Relaxed structures from a DFT study of interstitial Cu in CdS (P63mc)

They can include metastable forms and reference structures, such as a clean host or a free molecule. Learned potentials proposed many of the starting structures, and made any amorphous part.

A periodic cell (Cd24CuS24, charge +3), relaxed in DD-RSH-CAM with forces of up to 0.11 eV/Å left:
49
Lattice="8.2872 0 -6.7361 -4.1436 7.1769 -6.7361 4.1436 7.1769 6.7361" pbc="T T T"
Cu 4.195 7.191 -11.107
S 4.16 4.759 -7.504
S 2.087 8.364 -7.51
S 6.242 8.357 -7.519
Cd 2.095 5.974 -6.702
Cd 6.229 5.971 -6.701
Cd 4.167 9.553 -6.704
S 8.285 2.267 -4.219
S 4.035 2.446 -4.222
S 6.227 5.902 -4.189
S -2.17 6.008 -4.225
S 2.041 6.008 -4.186
S 8.312 9.418 -4.227
S 0.135 9.627 -4.225
S 4.231 9.585 -4.189
S 6.385 13.225 -4.224
Cd 4.102 4.82 -3.351
Cd 6.223 8.286 -3.357
Cd 2.162 8.392 -3.356
Cd 0.075 11.997 -3.356
Cd 0.059 4.747 -3.331
Cd 8.311 4.823 -3.319
Cd 4.141 11.937 -3.342
Cd 5.96 1.311 -3.224
Cd -1.788 8.501 -3.237
Cd 8.291 11.647 -3.222
S 2.073 1.189 -0.813
S 8.272 4.742 -0.822
S 0.007 4.822 -0.829
S 4.15 4.78 -0.837
S 6.22 8.343 -0.838
S 2.102 8.357 -0.836
S 10.369 8.353 -0.815
S 4.215 11.935 -0.835
S 0.027 11.954 -0.818
Cd 0.007 2.435 -0.109
Cd 10.347 5.936 -0.105
Cd 2.144 13.122 -0.118
Cd 4.148 2.406 -0.01
Cd 2.107 5.987 0.003
Cd 6.217 5.967 0.004
Cd 4.17 9.545 -0.005
Cd 8.288 9.524 -0.003
Cd 0.054 9.564 -0.012
S 2.099 5.91 2.533
S 6.289 6.008 2.534
S 4.1 9.582 2.527
Cd 2.107 8.281 3.384
Cd 6.154 8.375 3.381
